DFT results

* Hf₂LiIn (P4/mmm): PET-OMat-S (machine-learned potential) formation energy from the elements 0.11 eV atom⁻¹
* OsRuP4 (P2/m): OFR2 formation energy from the elements -0.61 eV atom⁻¹
* Cd₇S₄Te₃ (R3m): r2SCAN+rVV10 (remark: doubtful: it includes the strain energy of another functional's geometry) formation energy from the elements -0.65 eV atom⁻¹
* Ta₃Cr₂ (R3̄m): DFT-HSE06 formation energy from the elements 0.35 eV atom⁻¹
* Cd₂Zn₄Se₃Te₃ (P3m1): PET-OMAD-S (machine-learned potential) formation energy from the elements -0.48 eV atom⁻¹
* Mg4CoPt3Sb4 (P-43m): r2SCAN+rVV10 (remark: doubtful: it includes the strain energy of another functional's geometry) formation energy from the elements -0.62 eV atom⁻¹
* SrMg₆Al₂ (P4/mmm): DFT-PBEsol formation energy from the elements -0.06 eV atom⁻¹
* copper aluminate spinel: DFT-r2SCAN (remark: doubtful: the cell's symmetry or starting geometry may have kept it from a lower structure) formation energy from the elements -2.50 eV atom⁻¹ [observed: formation enthalpy -1824 kJ/mol (powder, DSC of the reaction with CO)]
* YAuInGa₄ (P4/mmm): MS1 (remark: doubtful: it includes the strain energy of another functional's geometry) formation energy from the elements -0.42 eV atom⁻¹
* Sn₂CGe (R3m): DFT-PBEsol formation energy from the elements 0.64 eV atom⁻¹
* HfIr2Cu (P4/mmm): DFT-r2SCAN formation energy from the elements -0.64 eV atom⁻¹
* Cs4ZnAs2 (R-3m): DFT-PBEsol formation energy from the elements -0.44 eV atom⁻¹
* AgCuZnSiTe₄ (I4̄): DFT-r2SCAN formation energy from the elements -0.21 eV atom⁻¹
* RhZnSn (F-43m): rev-vdW-DF2 formation energy from the elements -0.28 eV atom⁻¹
* Sc₃Bi₂Se (Immm): PET-OMAD-S (machine-learned potential) formation energy from the elements -1.04 eV atom⁻¹
* Sb3AlN3As (Pm): DFT-PBEsol formation energy from the elements 0.02 eV atom⁻¹